At the PBE level, Si2CO6 (space group C2) (uniaxially strained by +2% along [010]) shows a me* of 0.54 m_0.

At the PBE+D3 level, B2 CaCd (space group Pm-3m) (remark: without LO-TO splitting) shows a highest-frequency Γ mode without LO–TO splitting of 146 cm^-1.

At the PBEsol level, GeSi3C4 (space group R3m) shows a formation energy of 0.57 eV per atom.

According to LDA, Au3Bi3In2Sn (space group P3m1) has a formation energy of -0.12 eV per atom.

According to PBE, SnAsF (space group F-43m) (at 6 GPa) has a cell length a of 6.082 Å, a density ρ of 6.279 g/cm³, a mean nearest-neighbour distance of 2.633 Å, a minimum first-shell coordination distance d_min of As of 2.633 Å, a maximum first-shell bond length around arsenic of 2.633 Å and a ΔV/V0 of -6.959 %.

According to rev-vdW-DF2, Pb5S3Te2 (space group I4/mmm) (-0.75% biaxial strain in the (110) plane) has an atomic volume of 30.8 Å3/atom.

According to MACE-MPA-0 (machine-learned potential), Ti2CoNi3Si6 (space group Amm2) (remark: doubtful: it relaxed to a cell whose proportions differ from the given one's by over 8%; without LO-TO splitting) has a highest-frequency Γ mode without LO–TO splitting of 367 cm^-1.

According to PBE, C54 TiSi2 (space group Fddd) (+1.5% biaxial strain in the (001) plane) has a density of electronic states g(E) within roughly 0.2 eV on either side of the Fermi level of 0.373 states/eV per atom, a strain energy Es of 5.707 meV/atom and an average in-plane stress (tensile positive) of 4.295 GPa.

At the PET-OMAD-S (machine-learned potential) level, Bi4Sn (space group I4/mmm) shows a frequency of the lowest Γ-point optical mode (negative values denote imaginary frequencies) of 34.12 cm^-1.

According to PBEsol+SOC, a sheet of SnYSbTe4 (on the lattice of SnBiSbTe4) (remark: doubtful) has an E_vac − E_CBM of 5.53 eV.

According to r²SCAN, scandium monogermanide (space group Cmcm) (remark: doubtful: it includes the strain energy of another functional's geometry) has a formation energy of -0.91 eV per atom.

At the PET-OMat-S (machine-learned potential) level, TaWCo6 (space group P-6m2) shows a Voigt–Reuss–Hill shear modulus of 123.8 GPa, a modulus of elasticity (Hill average) of 317.6 GPa, a C11 of 423.2 GPa, a C12 of 174.1 GPa, a C13 of 136.3 GPa and a C33 of 447.4 GPa.

At the MACE-MPA-0 (machine-learned potential) level, Ba2CoMoO6 (space group P4/mmm) shows a Voigt–Reuss–Hill shear modulus of 54.28 GPa, a modulus of elasticity (Hill average) of 137.1 GPa, a C11 of 209.0 GPa, a C12 of 94.45 GPa, a C13 of 58.39 GPa and a C33 of 101.3 GPa.

According to PBE, Al3AsS3 (space group R3m) (remark: doubtful: it includes the strain energy of another functional's geometry) has a formation energy of -0.07 eV per atom.

According to HSE06@PBE, InGa7P5As3 (space group Cm) (+2% uniaxial strain along [010]) (remark: doubtful: the k-mesh, or the interpolation on it, may be too coarse) has a calculated smallest direct gap of 1.419 eV.

At the r²SCAN level, CaNb2O6 (space group P42/mnm) (-1.2% biaxial strain in the (001) plane) shows a directionally averaged hole effective mass (harmonic mean) of 2.270 m_0, a strain energy Es of 4.060 meV/atom and an average in-plane stress (tensile positive) of -3.978 GPa.

According to r²SCAN, cesium manganese triiodide (space group P6_3/mmc) has an atomic volume of 41.3 Å3/atom. Experimentally, CsMnI3 (P63/mmc) has a volume of 40.42 Å³/atom (diffraction).

According to SevenNet-0 (machine-learned potential), NaH (space group Fm-3m) (-0.5% biaxial strain in the (001) plane) has a strain energy Es of 0.088 meV/atom and an average in-plane stress (tensile positive) of -0.204 GPa.

At the PBE level, cubic perovskite lead metastannate shows a Voigt–Reuss–Hill shear modulus of 79.28 GPa, a modulus of elasticity (Hill average) of 198.3 GPa, a C11 of 238.7 GPa, a C12 of 79.50 GPa and a C44 of 79.06 GPa.

At the r²SCAN level, HfTaN2 (space group P-3m1) shows a density of electronic states g(E) within roughly 0.2 eV on either side of the Fermi level of 0.397 states/eV per atom and an average Fermi velocity of 5.049 10⁵ m/s.

According to WC, Na3AlCSe (space group Ima2) ((001) in-plane biaxial strain of +1%) (remark: doubtful) has a directionally averaged hole effective mass (harmonic mean) of 1.645 m_0.

According to SevenNet-l3i5+D3(BJ) (machine-learned potential), ordered Mo0.25W0.75S2 (space group R3m) ((0001) in-plane biaxial strain of -2.25%) has a strain energy Es of 16.47 meV/atom and an average in-plane stress (tensile positive) of -7.110 GPa.

At the LDA level, Al3P2As (space group Imm2) ((001) in-plane biaxial strain of +0.8%) shows an atomic volume of 21.0 Å3/atom.

At the GW (G0W0@PBE) level, MgZn2O3 (space group P3m1) shows a calculated smallest direct gap of 2.597 eV. In experiments on MgZn2O3 (alloy, P63mc), the band gap is 3.99 eV (film, optical transmission).